{"formula": "LuNiC2", "sg": "Amm2", "xc": "LDA", "longitudinal sound velocity [km/s]": 5.98, "transverse sound velocity [km/s]": 3.45, "θ_Debye [K]": 510, "expt.": "LuNiC2 (monoclinic CDW superstructure, Cm): Debye temperature 500 K (single crystal, calorimetric, low temperature specific heat)"}
{"formula": "BaIrO3 (barium iridate)", "sg": "Pm-3m, no. 221", "xc": "r2SCAN", "longitudinal sound velocity [km/s]": 5.38, "transverse sound velocity [km/s]": 2.79, "θ_Debye [K]": 394, "expt.": "BaIrO3 (3C): Debye temperature 335 K (calorimetric, low-temperature specific heat)"}
{"formula": "zinc-blende GaAs", "sg": "F-43m", "xc": "rVV10", "longitudinal sound velocity [km/s]": 4.68, "transverse sound velocity [km/s]": 2.76, "θ_Debye [K]": 313, "expt.": "longitudinal speed of sound 5.24 km/s, transverse speed of sound 3.35 km/s (single crystal, 300 K, piezoelectrically active shear mode), Debye temperature 344 K (0 K)"}
{"formula": "pyrite-type NiSe2", "sg": "Pa-3", "xc": "r²SCAN+D4", "longitudinal sound velocity [km/s]": 4.85, "transverse sound velocity [km/s]": 2.94, "θ_Debye [K]": 369, "expt.": "Debye temperature 297 K (calorimetric, low-temperature limit)"}
{"formula": "B1 cadmium oxide", "xc": "PBEsol", "longitudinal sound velocity [km/s]": 5.05, "transverse sound velocity [km/s]": 2.43, "θ_Debye [K]": 346, "expt.": "Debye temperature 255 K (NaCl structure, diffraction, neutral-atom scattering factors, X-ray Debye-Waller factors)"}
{"formula": "orthorhombic samarium chromite", "xc": "PBE+U", "longitudinal sound velocity [km/s]": 6.48, "transverse sound velocity [km/s]": 3.57, "θ_Debye [K]": 521}
{"formula": "LaTe3 (lanthanum tritelluride)", "sg": "Cmcm, no. 63", "xc": "rev-vdW-DF2", "longitudinal sound velocity [km/s]": 3.25, "transverse sound velocity [km/s]": 1.83, "θ_Debye [K]": 182, "expt.": "Debye temperature 180 K (from the low-temperature heat capacity, on a single crystal)"}
{"formula": "YNiGe3", "sg": "Cmmm", "xc": "PBEsol", "longitudinal sound velocity [km/s]": 5.36, "transverse sound velocity [km/s]": 3.14, "θ_Debye [K]": 398, "expt.": "Debye temperature 236 K (from the heat capacity, on a single crystal)"}